Within MACE-MPA-0 (machine-learned potential), MgCdZn6O8 (Imm2) is found to have an average volume per atom of 14 Å^3/atom. rock-salt ZnO was studied in GGA-PBE, where its average volume per atom equals 10 Å^3/atom. Experimentally, ZnO (P63mc) has a volume of 11.90 Å³/atom (293 K, diffraction).